DFT results

| formula | space group | system | theory | remark | result | experiment |
|---|---|---|---|---|---|---|
| K4CrAgAs2 | Pmma, #51 | - | r2SCAN+rVV10 | - | net spin moment 0.00 μB/atom | - |
| GdRh2Si | R-3m, #166 | - | r²SCAN | the magnetic order is undecided | net spin moment 1.79 μB/atom | - |
| La2CdTe4 | I-42d, #122 | - | r2SCAN+rVV10 | - | theoretical smallest direct gap 0.92 eV | - |
| RhAsS | P2_13, #198 | - | HSE06 | - | theoretical band gap E_g 1.92 eV | RhAsS (phase not stated): band gap = 1.2 eV |
| RbBiF4 | P4/mmm, #123 | - | PBE | - | atomic volume 18.2 Å^3/atom | - |
| Sr2MnTaO6 | I4/m, #87 | - | HSE06 | - | theoretical band gap E_g 2.52 eV | - |
| NpAsTe | P2_1/m, #11 | - | r²SCAN | - | mass density 9.11 g/cm^3; energy relative to competing phases -38 meV/atom; cohesive energy E_c 4.34 eV/atom; total density of states (TDOS) at E_F 0.23 per eV per atom | - |
| Rb2Ni3S4 | Fmmm, #69 | - | r2SCAN+rVV10 | - | heat of formation -0.88 eV/atom | - |
| LuBiF6 | Pmn2_1, #31 | - | r²SCAN | - | atomic volume 12.9 Å^3/atom | - |
| triclinic Mg2B2O5 | - | - | HSE06 | - | theoretical smallest direct gap 7.26 eV | - |
| wurtzite-kesterite Cu2ZnSiS4 | - | spin polarization neglected | r2SCANh | - | atomic volume 18.0 Å^3/atom | Cu2ZnSiS4 (Pmn21): volume = 18.26 Å³/atom (296 K, diffraction) |
| LaPdPb | P-62m, #189 | - | r²SCAN | - | mass density 10.00 g/cm^3; energy relative to competing phases -59 meV/atom; cohesive energy E_c 4.48 eV/atom; total density of states (TDOS) at E_F 0.31 per eV per atom | - |
| PbMnCl4 | I4_1/a, #88 | - | r2SCAN+U | - | largest local moment 4.38 μ_B; magnetization 0.00 T; ferromagnetic stabilization energy relative to the lowest competing magnetic order -3 meV per magnetic atom | - |
| MnCrO4 | Cmmm, #65 | - | r²SCAN | - | mass density 5.08 g/cm^3; energy relative to competing phases 21 meV/atom; cohesive energy E_c 5.09 eV/atom; total density of states (TDOS) at E_F 0.14 per eV per atom | - |
| MnSnO3 | R3c, #161 | - | a study of an altermagnet's splitting in HSE06 (with r2SCAN+U's k-mesh correction) | - | mean altermagnetic spin-splitting energy calculated with the HSE06 hybrid functional 0.033 eV | - |
| rock-salt GdTe | - | - | r²SCAN | - | theoretical band gap E_g 0.00 eV | band gap = 0 eV (cubic, metallic, no gap) |
| cubic spinel CoFe2O4 | - | double counting: following, kelvin: 600 | PBEsol+DMFT at 600 K, paramagnetic | - | paramagnetic bandgap E_g calculated with DMFT 4.3 eV; largest persistent on-site moment along one axis in the paramagnetic DMFT solution 4.7 μ_B; maximum DMFT instantaneous local moment √⟨m_z²⟩ 4.76 μ_B | - |
| RuIrGaGe2 | P-4c2, #116 | - | HSE06 | - | theoretical smallest direct gap 0.36 eV | - |
| Ru4Pt5Pb | Cmmm | - | PBE | - | mass density 16.76 g/cm^3; energy relative to competing phases 49 meV/atom; cohesive energy E_c 5.76 eV/atom; total density of states (TDOS) at E_F 0.76 per eV per atom | - |
| CrTiS2 | P6_3/mmc, #194 | - | r²SCAN | - | net spin moment 0.00 μB/atom | - |
| Co2MnS6 | P2_1/c, #14 | - | PBE | - | heat of formation -0.42 eV/atom | - |
| BaTaO3 | Pm-3m, #221 | - | r²SCAN | - | theoretical band gap E_g 0.00 eV | - |
| Y3NiGa3Si2 | P-62m | - | r²SCAN | - | atomic volume 18.7 Å^3/atom | - |
| TiFe2Ge2 | I4/mmm | - | r²SCAN | - | largest local moment 2.67 μ_B; magnetization 0.90 T; magnitude of the spin polarisation P at the Fermi energy 14 %; ferromagnetic stabilization energy relative to the lowest competing magnetic order 7 meV per magnetic atom | - |
| Rb3AuO3 | C2/m, #12 | - | PBE | - | heat of formation -0.96 eV/atom | - |
| Cr2V3Se6 | R3, #146 | - | HSE06 | - | theoretical band gap E_g 0.58 eV | - |
| Na2BiSbSe4 | P2/m, #10 | ion: Na, by: vacancy | the learned potential PET-MAD (on structures that it relaxed and DFT didn't) | - | sodium vacancy migration energy E_m (machine-learning interatomic potential) 0.77 eV | - |
| Na2PtAs2 | P2_1/c, #14 | - | HSE06 | - | theoretical band gap E_g 1.01 eV | - |
| FeOBr | Pca2_1, #29 | - | r2SCAN+rVV10 | - | net spin moment 0.00 μB/atom | - |
| V2O3F4 | P1, #1 | - | r2SCAN+U | - | net spin moment 0.00 μB/atom | - |
| ordered Hg0.5Zn0.5Te | P-4m2, #115 | - | PBE | - | net spin moment 0.00 μB/atom | - |
| BiInSe3 | R3m, #160 | - | HSE06 | - | theoretical band gap E_g 1.22 eV | BiInSe3 (alloy, R-3m): band gap = 0.85 eV (film, optical) |